| formula | space group | case | method | remark | result | measured |
|---|---|---|---|---|---|---|
| Ga2NP | Cm | - | AM05 | - | computed VBM–CBM gap 0.00 eV | - |
| Zn6ZrSrGe3 | P-6 | - | PET-MAD-S 1.6 (machine-learned potential) | without LO-TO splitting | ω_max(Γ) 252 cm^-1 | - |
| GeSi2O6 | C2 | -1.5% biaxial strain in the (100) plane | PBE | - | maximum distance from Si to its first-shell neighbors 1.646 Å; ε⊥ (normal to the (100) plane) 0.940 % | - |
| Hf3S4Se2 | P-3m1 | - | SevenNet-0+D3(BJ) (machine-learned potential) | - | bulk elastic modulus 43 GPa | - |
| Ge2ZrTiO8 | P2 | - | PBE | - | volume 12.0 Å³/atom | - |
| Hf3TiO8 | P-43m | - | PBE0 | - | computed direct gap Eg,dir 6.043 eV | - |
| Co6HfGe6 | P6/mmm | +2.4% equibiaxial strain in (0001) | PBE | - | DOS near EF (about ±0.4 eV) 0.707 states/eV per atom | - |
| AlTlS2 | P63/mmc | - | LDA | - | volume 19.7 Å³/atom | - |
| Mg2Cd2HgSe5 | P3m1 | - | HSE06@PBE | - | computed direct gap Eg,dir 0.993 eV | - |
| RhRu | C2/m | - | WC | - | computed VBM–CBM gap 0.00 eV | - |
| Hg4S2SeTe | P1 | Cm ordering, 46% unlike pairs | PBEsol | - | volume 28.5 Å³/atom | - |
| Co8MoNb3 | P-4m2 | at p = 6 GPa | SevenNet-0 (machine-learned potential) | - | volume 12.3 Å³/atom | - |
| TiSiO4 | Cmmm | - | SevenNet-l3i5+D3(BJ) (machine-learned potential) | - | bulk elastic modulus 234 GPa | - |
| ReWV2Zr2 | C2/m | - | PW91 | - | DOS near EF (about ±0.2 eV) 0.810 states/eV per atom | - |
| Cd2SeTe | P3m1 | - | B3PW91 | - | computed direct gap Eg,dir 1.289 eV | - |
| B2 ScCd | Pm-3m | - | LDA | - | volume 20.2 Å³/atom | - |
| Co2CuSn | F-43m | at 1.5 GPa | PBEsol | - | DOS near EF (about ±0.2 eV) 1.432 states/eV per atom; mean Fermi velocity ⟨vF⟩ 2.228 10⁵ m/s; spin polarisation near the Fermi level -71.44 %; maximum local spin moment 1.385 Bohr magnetons | - |
| Mn2Co21B6 | Fm-3m | - | PBE | - | mass density 8.307 g/cm3; average nearest-neighbor distance 2.108 Å; unit-cell edge length a 10.41 Å; average of the 4 shortest interatomic distances from the Mn site 2.366 Å | - |
| AlIn3Bi4 | P-43m | - | SevenNet-l3i5 (machine-learned potential) | - | bulk elastic modulus 33 GPa | - |
| carbon | R-3 | - | PBEsol | - | computed VBM–CBM gap 3.33 eV | C (phase not stated): band gap = 5.5 eV (indirect) |
| Pt3Ru7 | Amm2 | - | PET-MAD-S 1.6 (machine-learned potential) | - | volume 14.0 Å³/atom | - |
| beta-zinc pyrovanadate | C2/m | -2.4% uniaxial deformation along [100] | r2SCAN | - | E(ε) − E(0) 1.544 meV atom⁻¹; σ (uniaxial, tension positive) -1.694 GPa | - |
| Ga3InN4 | P3m1 | -2.4% uniaxial deformation along [0001] | HSE06@PBE | - | computed VBM–CBM gap 1.61 eV | Ga3InN4 (alloy, P63mc): band gap = 2.55 eV (film, 105 nm, 295 K, optical transmission) |
| VCsI3 | P63/mmc | magnetic ordering: ferromagnetic | r2SCAN | - | volume 40.6 Å³/atom | VCsI3 (P63/mmc): volume = 38.72 Å³/atom (diffraction) |
| CrGeTe3 | - | sheet, +1.2% biaxial strain in its plane | r2SCAN | - | IP 5.25 eV | - |
| CuPt | Pm-3m | at p = 12 GPa | PBEsol | - | volume 12.6 Å³/atom | - |
| PbAg2SbI | P3m1 | - | rev-vdW-DF2 | - | bulk elastic modulus 34 GPa | - |
| Sn3ZnO4 | P4mm | - | r2SCAN+rVV10 | - | ΔHf -1.35 eV atom⁻¹ | - |
| In2AgNiPd | P3m1 | -1.5% equibiaxial strain in (0001) | PBEsol | - | volume 17.4 Å³/atom | - |
| AlInMn4B4 | Cmmm | +0.75% [001]/[100] shear strain | PBEsol | - | DOS near EF (about ±0.2 eV) 0.692 states/eV per atom; spin polarisation near the Fermi level 13.43 %; maximum local spin moment 0.276 Bohr magnetons; E(ε) − E(0) 0.277 meV atom⁻¹; stress in shear 1.233 GPa | - |
| Zr2As3NS12 | Pm | - | PBE | doubtful | orientationally averaged effective hole mass (harmonic average) 1.018 m0 | - |
| 2H-SiGe | - | -0.8% equibiaxial strain in (0001) | PBE | - | lowest ω_opt(Γ) (< 0 if imaginary) 70.20 cm^-1 | - |